{"compound": "Cs₄HfSnCl₁₂ (cesium hafnium tin chloride)", "space_group": "R-3m, rhombohedral", "method": "PBE", "remark": "doubtful: it includes the strain energy of another functional's geometry", "formation energy per atom [eV/atom]": -1.81}
{"compound": "Al₃PAs₂", "space_group": "P3m1, trigonal", "method": "PBE+D3(BJ)", "formation energy per atom [eV/atom]": -0.46}
{"compound": "Ge₃SSe₂", "space_group": "P-3m1, trigonal", "method": "PBEsol", "formation energy per atom [eV/atom]": -0.25}
{"compound": "rock-salt strontium monoselenide", "method": "r2SCAN", "formation energy per atom [eV/atom]": -2.38, "measured": "formation enthalpy = -385.8 kJ/mol (298 K)"}
{"compound": "intermetallic CaHg₅", "space_group": "P6/mmm, hexagonal", "method": "PET-OMAD-S (machine-learned potential)", "formation energy per atom [eV/atom]": -0.20}
{"compound": "TlNaNiF₄ (thallium sodium nickel fluoride)", "space_group": "I4mm, tetragonal", "method": "PBEsol", "formation energy per atom [eV/atom]": -1.90}
{"compound": "RuCoSi₄ (ruthenium cobalt silicide)", "space_group": "R-3m, rhombohedral", "method": "LDA", "remark": "doubtful: it includes the strain energy of another functional's geometry", "formation energy per atom [eV/atom]": -0.45}
{"compound": "AgHF2", "space_group": "R-3m", "method": "PBEsol", "formation energy per atom [eV/atom]": -1.27}
{"compound": "PIN", "space_group": "Pmm2, orthorhombic", "method": "r2SCAN+rVV10", "remark": "doubtful: it includes the strain energy of another functional's geometry", "formation energy per atom [eV/atom]": -2.03}
{"compound": "antiperovskite Ti₃AlC", "method": "PBE", "formation energy per atom [eV/atom]": -0.62}
{"compound": "IrNiSi2", "space_group": "Pm", "method": "PBE", "remark": "doubtful: it includes the strain energy of another functional's geometry", "formation energy per atom [eV/atom]": -0.58}
{"compound": "KAsSiO", "space_group": "R3m, rhombohedral", "method": "MACE-MPA-0 (machine-learned potential)", "remark": "doubtful: it relaxed to a cell whose proportions differ from the given one's by over 8%", "formation energy per atom [eV/atom]": -0.59}
{"compound": "BaSrZrTiO6", "space_group": "P42/m", "method": "LAK", "remark": "doubtful: it includes the strain energy of another functional's geometry", "formation energy per atom [eV/atom]": -3.54}
{"compound": "MgIn3", "space_group": "P4/mmm", "system": "started as P4/mmm", "method": "LDA", "formation energy per atom [eV/atom]": -0.05}
{"compound": "wurtzite GaN", "space_group": "P63mc", "method": "PET-MAD-S 1.6 (machine-learned potential)", "formation energy per atom [eV/atom]": -0.68, "measured": "formation enthalpy = -100 kJ/mol"}
{"compound": "SnPtSe4", "space_group": "C2/m", "method": "LDA", "remark": "doubtful: it includes the strain energy of another functional's geometry", "formation energy per atom [eV/atom]": -0.38}
{"compound": "Co22InB6", "space_group": "Fm-3m", "method": "PBE", "formation energy per atom [eV/atom]": -0.10}
{"compound": "Ca₄ZnO₅ (calcium zinc oxide)", "space_group": "R-3m, rhombohedral", "method": "PBEsol", "formation energy per atom [eV/atom]": -2.71}
{"compound": "In6NAs5", "space_group": "P3m1", "method": "PBE", "formation energy per atom [eV/atom]": -0.07}
{"compound": "ordered Si₀.₅Ge₀.₅", "space_group": "Cm, monoclinic", "method": "PBEsol", "formation energy per atom [eV/atom]": 0.01}
{"compound": "PdRuSi₂ (palladium ruthenium silicide)", "space_group": "P2₁/m, monoclinic", "method": "r2SCAN+rVV10", "remark": "doubtful: it includes the strain energy of another functional's geometry", "formation energy per atom [eV/atom]": -0.61}
{"compound": "ScTaSn2", "space_group": "Pmn21", "method": "PBEsol", "formation energy per atom [eV/atom]": -0.15}
{"compound": "laitakarite (Bi₄Se₃)", "space_group": "R-3m, rhombohedral", "method": "PBE", "remark": "doubtful: it includes the strain energy of another functional's geometry", "formation energy per atom [eV/atom]": -0.27}
{"compound": "lithium cesium molybdate", "space_group": "F-43m, cubic", "method": "AM05", "formation energy per atom [eV/atom]": -2.29}
{"compound": "Ga₃SbN₄", "space_group": "P-43m, cubic", "method": "RPBE", "remark": "doubtful: it includes the strain energy of another functional's geometry", "formation energy per atom [eV/atom]": 0.23}
{"compound": "intermetallic PdFe₃", "space_group": "Fm-3m, cubic", "method": "PET-OMat-S (machine-learned potential)", "formation energy per atom [eV/atom]": 0.09}
{"compound": "BPTe₄", "space_group": "I222, orthorhombic", "method": "PBEsol+D3", "remark": "doubtful: it includes the strain energy of another functional's geometry", "formation energy per atom [eV/atom]": 0.30}
{"compound": "Rb₂MgC₂O₆", "space_group": "R-3m, rhombohedral", "method": "MACE-MPA-0 (machine-learned potential)", "formation energy per atom [eV/atom]": -2.03}
{"compound": "Cs₂AuF₄ (cesium gold fluoride)", "space_group": "I4/mmm, tetragonal", "method": "PBE", "remark": "doubtful: it includes the strain energy of another functional's geometry", "formation energy per atom [eV/atom]": -1.93}
{"compound": "Cs2PtGe2", "space_group": "P-3m1", "method": "PBEsol", "formation energy per atom [eV/atom]": -0.05}
{"compound": "Si₂CGe", "space_group": "P6₃mc, hexagonal", "method": "PBE", "formation energy per atom [eV/atom]": 0.38}
{"compound": "tetragonal strontium hafnium oxide", "space_group": "I4/mcm, tetragonal", "method": "PBEsol", "remark": "doubtful: it includes the strain energy of another functional's geometry", "formation energy per atom [eV/atom]": -3.60, "measured": "SrHfO3 (Pnma): formation enthalpy = -426.26 kcal/mol (298 K)"}